When ThCr2Si2-type NpCo2Si2 is calculated with r2SCAN meta-GGA (remark: not the ground state), the density of states within about 0.2 eV of the Fermi energy is 0.753 states/eV per atom, the spin polarisation in the vicinity of the Fermi level is 41.48 % and the max. atomic spin moment ms is 3.321 Bohr magnetons.

When Zr4RuSi4 (space group #12) is calculated with DFT (PBEsol), the mean atomic volume is 16.8 Å³ per atom.

We ran r2SCAN meta-GGA on Rb2PdPtO4 (space group #38) (+2.4% (100) biaxial strain, out-of-plane dimension fixed) and found that its mean nearest-neighbour (NN) spacing is 2.203 Å, its distance from oxygen to the closest atom in its first coordination shell is 1.967 Å and its largest O–ligand distance in the first coordination shell is 1.975 Å.

When CuNb13O33 (space group #12) (+4.5% isotropic strain within the (100) plane) is calculated with HSE06 hybrid DFT, the calculated band gap Eg is 2.12 eV.

In the lab, MnO (manganosite, Fm-3m) at ambient pressure shows a density of 5.4 g/cm³. We ran r2SCAN meta-GGA on manganese monoxide (space group #8) (pressure: 4 GPa) and found that its unit cell dimension a is 5.496 Å, its b lattice parameter is 3.369 Å, its cell length c is 8.330 Å, its density is 4.731 g/cm3, its mean nearest-neighbour (NN) spacing is 2.007 Å and its distance from oxygen to the closest atom in its first coordination shell is 2.004 Å.

We ran OFR2 on LuFeNSe (space group #123) (remark: not the ground state) and found that its density of states within about 0.2 eV of the Fermi energy is 0.803 states/eV per atom, its average Fermi velocity is 2.746 10⁵ m/s, its spin polarisation in the vicinity of the Fermi level is -57.50 % and its max. atomic spin moment ms is 2.914 Bohr magnetons.

We ran HSE06+D3(BJ) on C2F6Hg2O6S2 (space group #2) and found that its calculated minimum direct band gap is 5.066 eV.

We ran DFT (PBEsol) on In2AlB2N5 (space group #8) and found that its CBM effective mass is 0.28 m0.

We ran HSE06 hybrid DFT on Al3PO7 (space group R3m) and found that its CBM effective mass is 0.43 m0.

When CuWS4 (space group #13) (pressure: 6 GPa) is calculated with r2SCAN+SOC, the mean atomic volume is 16.9 Å³ per atom.

When unstrained FeB (Pnma) is measured, the band gap is 0 eV (a metal, no gap). We ran DFT (PBEsol) on iron monoboride (space group #187) (+1.5% [1-100] uniaxial strain, lateral dimensions fixed) and found that its calculated band gap Eg is 0.00 eV.

When Sr7In3O2 (space group #65) is calculated with MACE-MPA-0 (machine-learned potential), the mean atomic volume is 29.0 Å³ per atom.

When ZrPt5Co2 (space group I4/mmm) (spins alternating (100) planes) is calculated with HSE12s, the calculated band gap Eg is 0.00 eV.

We ran r2SCAN meta-GGA on B2 ruthenium aluminide (+3% [001]/[110] shear strain) and found that its mean nearest-neighbour (NN) spacing is 2.546 Å, its distance from ruthenium to the closest atom in its first coordination shell is 2.546 Å and its largest Ru–ligand distance in the first coordination shell is 2.619 Å.

When Fe14CoCd (space group #65) (+2.4% isotropic strain within the (001) plane) is calculated with PET-OMat-S (machine-learned potential), the energy relative to the unstrained structure is 11.40 meV/atom and the mean in-plane stress σ∥ (positive = tensile) is 6.034 GPa.

We ran r2SCAN meta-GGA on La2IrIn8 (space group P4/mmm) (-1% uniaxial strain along [110]) and found that its mean transverse normal strain is 0.274 %.

When Ti3FeTe6 (space group #148) is calculated with DFT (PBEsol) (remark: without LO-TO splitting), the highest-frequency Γ mode without LO–TO splitting is 275 cm^-1.

When Fe5B2 (space group #15) is calculated with SevenNet-l3i5 (machine-learned potential), the ΔHf is -0.31 eV/atom.

We ran DFT (PBEsol) on IrCu11 (space group #189) (+1.5% isotropic strain within the (11-20) plane) and found that its mean atomic volume is 11.8 Å³ per atom.

When Ti2VS2Se4 (space group #156) is calculated with rev-vdW-DF2, the mean atomic volume is 20.7 Å³ per atom.

When ScIrPdB2 (space group #119) is calculated with r2SCAN+rVV10, the ΔHf is -0.62 eV/atom.

When Al0.8Sc0.2N (wurtzite, P63mc) is measured, the refractive index is 2.124 (film, at 1550 nm, in the basal plane, prism coupling). When ScAl4N5 (space group Immm) (-2.4% biaxial strain in the (001) plane) is calculated with HSE06 hybrid DFT, the optical reflectivity at a wavelength of 589 nm is 15.94 %, the real part of the complex refractive index at 589 nm is 2.329, the optical extinction coefficient at a wavelength of 589 nm is 0.000, the real part of the complex refractive index at 193 nm is 2.740 and the optical extinction coefficient at a wavelength of 193 nm is 0.594.

When BeAg2GeTe3S (space group P1) is calculated with DFT (PBEsol), the orientationally averaged effective hole mass (harmonic average) is 0.180 m0 and the median of the energy distribution of optical transitions is 3.019 eV.

As measured, C40H42 (P-1) has an optical gap of 2.47 eV (film, optical absorption onset). When C40H42 (space group #2) (pressure: 1 GPa) is calculated with DD-RSH-CAM, the calculated band gap Eg is 2.85 eV.

We ran TASK on Ca3W2O7 (space group #139) and found that its density of states within about 0.4 eV of the Fermi energy is 0.324 states/eV per atom.

We ran DFT (PBEsol) on TlHF2 (space group #166) and found that its single-crystal elastic constant C13 is 23.19 GPa, its single-crystal elastic constant C33 is 38.18 GPa, its single-crystal elastic constant C44 is 2.20 GPa, its Poisson's ratio νH in the Hill approximation is 0.436 and its polycrystalline longitudinal sound velocity is 2.345 km s⁻¹.

We ran PET-OMat-S (machine-learned potential) on LaCoSn6 (space group #123) and found that its mean atomic volume is 26.9 Å³ per atom.

When TiNb2Mo3 (space group #65) is calculated with r2SCAN meta-GGA, the ΔHf is -0.10 eV/atom.

In experiments on unstrained Pt3In (Cu3Au type, Pm-3m), the band gap is 0 eV (a metal, no gap). We ran r2SCAN meta-GGA on L12 Pt3In (space group Pm-3m) (+0.8% uniaxial strain along [110]) and found that its calculated band gap Eg is 0.00 eV.

When vanadium dioxide (space group #63) (+2.25% (001) biaxial strain, out-of-plane dimension fixed) is calculated with HSE06 hybrid DFT, the magnetization M is 0.33 Bohr magnetons per atom.

We ran SOGGA on TiV2NbO8 (space group #21) and found that its calculated band gap Eg is 0.00 eV.

We ran DFT (PBEsol) on Y2Zn2Tl (space group #127) and found that its bulk modulus B0 is 70 GPa.